{"formula": "BaP2O4H4", "sg": "Ccce", "experiment": "a = 6.239, b = 15.584, c = 6.173 Å (296 K, diffraction, on the paper's own axes)", "xc": "r2SCAN+D3(BJ)", "unit-cell parameter a [angstrom]": 6.266, "c lattice constant [angstrom]": 6.136}
{"formula": "tetragonal NbNa2F6", "sg": "P4_2/mnm, no. 136", "case": "vanadium on the niobium site, substitution level 1/4", "xc": "DFT-r2SCAN", "unit-cell parameter a [angstrom]": 4.996, "c lattice constant [angstrom]": 10.13, "average distance from the dopant site to its 6 nearest neighbors [angstrom]": 1.929, "change in average atomic volume [%]": -1.380}
{"formula": "Chevrel phase PuMo6Se8", "sg": "R-3", "experiment": "a = 9.48, c = 11.91 Å (rhombohedral, hexagonal axes)", "xc": "DFT-PBEsol", "unit-cell parameter a [angstrom]": 9.272, "c lattice constant [angstrom]": 11.87}
{"formula": "beta-AuTi3", "sg": "Pm-3n, no. 223", "experiment": "a = 5.094 Å (A15)", "xc": "DFT-r2SCAN", "unit-cell parameter a [angstrom]": 5.084}
{"formula": "monoclinic AlW6Nb", "sg": "C2/m, no. 12", "xc": "DFT-r2SCAN", "unit-cell parameter a [angstrom]": 7.778, "cell parameter along the b axis [angstrom]": 4.484, "c lattice constant [angstrom]": 7.777, "density [g cm⁻³]": 15.89, "average nearest-neighbor distance [angstrom]": 2.723, "average distance between Nb and its 8 nearest neighbours [angstrom]": 2.736}
{"formula": "IrPt2Al4", "sg": "C2/m", "xc": "DFT-r2SCAN", "unit-cell parameter a [angstrom]": 7.316, "cell parameter along the b axis [angstrom]": 4.224, "c lattice constant [angstrom]": 7.283, "density [g cm⁻³]": 10.81, "average nearest-neighbor distance [angstrom]": 2.535, "average distance between Ir and its 14 nearest neighbours [angstrom]": 2.774}
{"formula": "tetragonal disilicon carbide", "sg": "I-4m2, no. 119", "case": "gallium on the silicon site (Ga_Si) (next to 4 C), substitution level 1/20", "xc": "DFT-r2SCAN", "unit-cell parameter a [angstrom]": 3.286, "c lattice constant [angstrom]": 14.58, "average distance from the dopant site to its 4 nearest neighbors [angstrom]": 2.075, "change in average atomic volume [%]": 0.640}
{"formula": "Pt2Cu2Al", "sg": "R-3m", "xc": "DFT-r2SCAN", "unit-cell parameter a [angstrom]": 2.725, "c lattice constant [angstrom]": 32.16}
{"formula": "rhombohedral Zn3HgMgTe5", "sg": "R3m, no. 160", "case": "bismuth on the magnesium site (Bi_Mg), substitution level 1/4", "xc": "DFT-r2SCAN", "unit-cell parameter a [angstrom]": 4.440, "c lattice constant [angstrom]": 55.45, "average distance from the dopant site to its 4 nearest neighbors [angstrom]": 3.039, "change in average atomic volume [%]": 2.021}
{"formula": "rhombohedral Cu3Mg2Ge", "sg": "R-3m, no. 166", "xc": "DFT-r2SCAN", "unit-cell parameter a [angstrom]": 5.014, "c lattice constant [angstrom]": 12.01}
{"formula": "hexagonal Ti5Ge3", "sg": "P6_3/mcm, no. 193", "case": "lutetium on the titanium site (Lu_Ti) (15-fold site), substitution level 1/20", "xc": "DFT-r2SCAN", "unit-cell parameter a [angstrom]": 7.573, "c lattice constant [angstrom]": 5.232, "average distance from the dopant site to its 15 nearest neighbors [angstrom]": 3.103, "change in average atomic volume [%]": 1.732}
{"formula": "rhombohedral AlBiO3", "sg": "R3c, no. 161", "case": "antimony on the aluminum site (Sb_Al), substitution level 1/8", "xc": "DFT-r2SCAN", "unit-cell parameter a [angstrom]": 5.505, "c lattice constant [angstrom]": 13.43, "average distance from the dopant site to its 6 nearest neighbors [angstrom]": 2.198, "change in average atomic volume [%]": 5.565}